Calculated properties

Compound	Symmetry	System	experiment	Functional	Remark	Result
Sc$_{3}$Si$_{2}$Zn$_{4}$	P-62m, hexagonal	-	-	vdW-DF-cx	-	ΔE$_{f}$ -0.61 eV atom⁻¹
Ag$_{2}$As$_{2}$Hf	P-3m1, trigonal	-	-	DFT (LDA)	-	electronic DOS in a window of about ±0.2 eV centered on the Fermi energy 0.160 states/eV per atom
CdLi$_{2}$SeSiTe$_{3}$	Cm, monoclinic	-	-	DFT-r2SCAN	-	average of the 4 shortest interatomic distances from the Li site 2.684 angstrom
AlInNi$_{2}$Pt$_{2}$Ti$_{2}$	P-4m2, tetragonal	-	-	DFT-HSE06	-	lowest optical-branch frequency at the BZ center (negative for an imaginary mode) 51.67 cm-1
CaCu$_{2}$Pb$_{2}$Sc	P-3m1, trigonal	+0.5% biaxial strain in the (0001) plane	-	DFT-PBEsol	doubtful	strain energy 0.144 meV per atom
Ta₂NbMoP₄	Pmm2	-	-	DFT-r2SCAN	-	lattice parameter along the a axis 3.271 angstrom; length of lattice vector b 6.611 angstrom; c 5.731 angstrom; density 9.038 g/cm3; average nearest-neighbor distance ⟨d$_{NN}$⟩ 2.504 angstrom
Ba$_{2}$CdSr$_{2}$Zn	Amm2, orthorhombic	-	-	HSE12s	-	electronic DOS in a window of about ±0.4 eV centered on the Fermi energy 0.891 states/eV per atom; max. Γ phonon freq. (computed cell) 102.0 cm-1
GaPt$_{2}$Sc$_{3}$	P4/mmm, tetragonal	-	-	MACE-MPA-0 (machine-learned potential)	-	C$_{44}$ 55.93 GPa; VRH Poisson's ratio 0.332; polycrystalline P-wave velocity 4.253 km/s; transverse elastic wave velocity in the polycrystal 2.134 km/s; Debye characteristic temperature from elastic data 270.5 K
Br$_{6}$CsLiRbRh	P3m1, trigonal	-	-	PET-OMAD-S (machine-learned potential)	-	ΔE$_{f}$ -1.35 eV atom⁻¹
C40 CrSi2	P6222	-1.5% biaxial strain in the (0001) plane	unstrained CrSi2 (P6422): highest zone-centre phonon = 456 cm⁻¹ (single crystal, 295 K, circularly polarised Raman)	DFT-r2SCAN	without LO-TO splitting	highest phonon wavenumber at q = 0 (without LO–TO splitting) 505 cm-1
HfMgN$_{2}$	R-3m, rhombohedral	-	-	DFT-HSE06	doubtful: it includes the strain energy of another functional's geometry	ΔE$_{f}$ -1.61 eV atom⁻¹
BiNbO4	P2/c	-	-	DFT-r2SCAN	-	reciprocal of the direction-averaged inverse hole effective mass 0.881 m_e
FH$_{4}$K$_{5}$	R-3m, rhombohedral	+2.4% shear strain between [0001] and [11-20]	-	r²SCAN+D3(BJ)	-	strain energy 0.574 meV per atom; shear stress component 0.364 GPa
GePRu$_{2}$Sc	I4mm, tetragonal	-	-	DFT-HSE06	without LO-TO splitting	highest phonon wavenumber at q = 0 (without LO–TO splitting) 443 cm-1
Ir$_{5}$Nb$_{3}$	Amm2, orthorhombic	-	-	DFT-PBEsol	-	bulk modulus K 304 GPa
copper(II) oxide	P4$_{2}$/mmc, tetragonal	+4.5% biaxial strain in the (100) plane, other dimensions held	-	DFT-HSE06	-	lowest optical-branch frequency at the BZ center (negative for an imaginary mode) 167.1 cm-1
BiIMgS$_{2}$	C2/m, monoclinic	-	-	DFT-r2SCAN	-	conduction-band effective mass 0.40 m_e
Cd3HgS2Se2	Pmm2	-	-	HSEsol+SOC	-	conduction-band effective mass 0.10 m_e
O$_{6}$Si$_{2}$Sn	C2, monoclinic	-	-	DFT-PBEsol	-	volume per atom 14.1 A^3/atom
cubic perovskite BaNbO$_{3}$	-	-	-	PBEsol+SOC	-	electronic DOS in a window of about ±0.2 eV centered on the Fermi energy 0.247 states/eV per atom
F$_{6}$LiRh	R-3, rhombohedral	-	-	r²SCAN+D3(BJ)-ATM	-	electronic DOS in a window of about ±0.2 eV centered on the Fermi energy 0.634 states/eV per atom; spin polarization ratio near the Fermi energy -100 %; largest local magnetic moment (spin contribution) 1.077 μ_B
MnPd$_{5}$	P4/mmm, tetragonal	-	-	DFT-r2SCAN	not the ground state	density 10.87 g/cm3; average nearest-neighbor distance ⟨d$_{NN}$⟩ 2.713 angstrom; lattice parameter along the a axis 2.814 angstrom; c 11.32 angstrom; average of the 12 shortest interatomic distances from the Pd site 2.776 angstrom
As$_{4}$Ir$_{4}$SeTe$_{3}$	R3, rhombohedral	-	-	DFT-r2SCAN	-	volume per atom 19.4 A^3/atom
ScAlSi	I4/mmm	-	-	r²SCAN+rVV10	-	electronic DOS in a window of about ±0.2 eV centered on the Fermi energy 0.395 states/eV per atom